DFT results

r2SCAN+U+rVV10 run on C₄H₂₀MnN₂O₁₀S₂ (#2) finished: volume = 8.4 Å³/atom; vs experiment: volume = 8.71 Å³/atom (296 K, diffraction)